[PBE+D3(BJ)] B1 Ga1 P2 (No. 160): hole effective mass (harmonic mean over directions) = 0.265 mₑ, Voigt–Reuss–Hill shear modulus = 81.04 GPa, aggregate Young's modulus Y (VRH) = 194.7 GPa, elastic tensor component C11 = 208.9 GPa, elastic tensor component C12 = 46.73 GPa
[LDA] ordered Sn0.375Si0.625 (No. 115) (remark: doubtful: the gap is so narrow that the bands may be crossed or inverted): calculated band gap E_g = 0.09 eV
[HSE06@PBE] PbAs2O6 (P-31m): calculated min. direct gap = 3.807 eV
[GW (G₀W₀@PBE)] Cd1 Se1 Te1 Zn1 (No. 25): calculated band gap E_g = 1.27 eV
[revPBE] C2 Hf1 Si1 (No. 156), under biaxial strain of +1.6% in the (0001) plane, other dimensions fixed: hole effective mass (harmonic mean over directions) = 1.639 mₑ, strain energy per atom = 7.286 meV atom⁻¹, mean in-plane stress (negative in compression) = 5.299 GPa
[PET-OMat-S+D3(BJ) (machine-learned potential)] In2 N4 Sc1 Y1 (No. 99): bulk modulus B_0 = 167 GPa
[HSE] B1 barium monosulfide: calculated band gap E_g = 3.12 eV [experimental value: band gap 4.0 eV]
[HSE] wurtzite boron monophosphide, under 1.5 GPa: calculated min. direct gap = 3.635 eV [experimental value: BP (F-43m): smallest direct gap 4.25 eV (film, photo- and electroreflectance)]
[r²SCAN] ordered Ta0.5Nb0.5 (No. 221), fixed TaMo cell: electron-phonon resistivity at 300 K = 12.2 μΩ-cm [experimental value: unstrained Ta0.5Nb0.5 (alloy, Im-3m): resistivity 16.66 μΩ cm (300 K, drawn wire)]
[PET-OMAD-S (machine-learned potential)] Ag1 Al1 (No. 194): Voigt–Reuss–Hill shear modulus = 32.25 GPa, aggregate Young's modulus Y (VRH) = 88.29 GPa, elastic tensor component C11 = 153.8 GPa, elastic tensor component C12 = 112.3 GPa, elastic tensor component C13 = 68.40 GPa, elastic tensor component C33 = 203.9 GPa
[GGA-PBEsol] B3 aluminum monophosphide, +1% isotropic strain within the (001) plane: strain energy per atom = 1.528 meV atom⁻¹, mean in-plane stress (negative in compression) = 1.217 GPa
[r2SCAN+D3(BJ)] LaPb3 (Pm-3m): volume = 29.5 Å3/atom [experimental value: volume 29.52 Å³/atom (diffraction)]